First-principles data

Sn$_9$Pb$_3$O$_{16}$ (space group No. 21)
functional: MACE-MPA-0 (machine-learned potential)
cell volume per atom: 18.4 Å3/atom

Zn4SSeTe2 (space group P3m1), (11-20) surface, 10.2 Å film
functional: DFT-PBEsol
surface energy: 0.24 J/m2

EuGe2-type SrGe$_2$
functional: PET-OMat-S (machine-learned potential)
cell volume per atom: 26.0 Å3/atom
experiment: volume 25.11 Å³/atom (diffraction)

Ti$_2$ZrCN$_2$ (space group No. 156), (11$\bar{2}$0) surface plane, 9.3 Å thick
functional: DFT-PBEsol
DOS within ~0.2 eV of E$_F$: 0.449 states/eV per atom

CaMgSi (space group P-6m2), (11-20) surface, 6.9 Å film
functional: vdW-DF-C09
theoretical energy gap: 0.00 eV
experiment: bulk CaMgSi (Pnma): band gap 0.26 eV (photoemission)

Li$_2$TaNbO$_6$ (space group No. 146), neutral Nb on the Li site (site 1 of 2), pure-element reservoirs, 40-atom supercell
functional: SevenNet-0 (machine-learned potential)
defect formation enthalpy ΔH$_f$: 2.24 eV

fcc La, neutral O interstitial defect, 36-atom supercell
functional: DFT (LDA)
DOS within ~0.4 eV of E$_F$: 1.461 states/eV per atom

Li2AuGa (space group F-43m), (110) surface, 4.4 Å film
functional: WC
DOS within ~0.2 eV of E$_F$: 0.267 states/eV per atom